How well do first-principles methods describe CeIrGe3 (I4mm)?

### Band gap
| source | value | notes |
|---|---|---|
| DFT (r2SCAN) | 0.00 eV | calculated |
| v2-sregTM | 0.00 eV | calculated |
| DFT (LDA) | 0.00 eV | calculated |
| MS1 | 0.00 eV | calculated |
| HISS | 0.00 eV | calculated |
| PBEsol+SOC | 0.00 eV | calculated |
| hybrid DFT (HSE06) | 0.00 eV | calculated |
| DFT (PBEsol) | 0.00 eV | calculated |
| experiment | 0 eV | BaNiSn3 type, a metal, no gap |

### Lattice constant a
| source | value | notes |
|---|---|---|
| DFT (PBEsol) | 4.371 Å | calculated |
| experiment | 4.409 Å | BaNiSn3 type |

### Lattice constant c
| source | value | notes |
|---|---|---|
| DFT (PBEsol) | 9.962 Å | calculated |
| experiment | 10.032 Å | BaNiSn3 type |
| experiment | 10.024 Å | single crystal, 300 K, single-crystal X-ray diffraction |